How well do first-principles methods describe SrGeOS2 (P212121)?

Band gap. Calculations give 4.39 eV with hybrid DFT (HSE06), 3.74 eV with DFT (r2SCAN) and 3.70 eV with r2SCAN+rVV10. In the lab it is 3.9 eV (298 K, UV-vis diffuse reflectance).